* HgPbS2 in P-4m2, No. 115, at a pressure of 1.5 GPa: PBE0+SOC (remark: without LO-TO splitting) highest optical phonon frequency at Γ 269 cm⁻¹
* HfSn2GeO8 in Immm: r2SCAN meta-GGA (remark: without LO-TO splitting) highest optical phonon frequency at Γ 823 cm⁻¹
* VRh in Cmmm: SevenNet-l3i5 (machine-learned potential) (remark: without LO-TO splitting) highest optical phonon frequency at Γ 251 cm⁻¹
* CaGe2Ir in R-3m, No. 166: r2SCAN meta-GGA (remark: without LO-TO splitting) highest optical phonon frequency at Γ 219 cm⁻¹
* AuBrCO in Pmn2_1, No. 31, using the CuCOBr cell parameters: PET-OMAD-S+D3(BJ) (machine-learned potential) (remark: without LO-TO splitting) highest optical phonon frequency at Γ 2091 cm⁻¹
* Sb2Se2Te in R3m, No. 160, -1.2% axial strain in the [1-100] direction: SevenNet-l3i5+D3(BJ) (machine-learned potential) (remark: without LO-TO splitting) highest optical phonon frequency at Γ 193 cm⁻¹
* ZrTaMoSi6 in P2: PET-OMAD-S (machine-learned potential) (remark: without LO-TO splitting) highest optical phonon frequency at Γ 396 cm⁻¹
* FeCr2S4 in C2/m, at 6 GPa: DFT (PBEsol) (remark: without LO-TO splitting) highest optical phonon frequency at Γ 468 cm⁻¹; vs observed: FeCr2S4 (cubic spinel, Fd-3m) at ambient pressure: highest zone-centre phonon = 380 cm⁻¹ (single crystal, FIR reflectivity)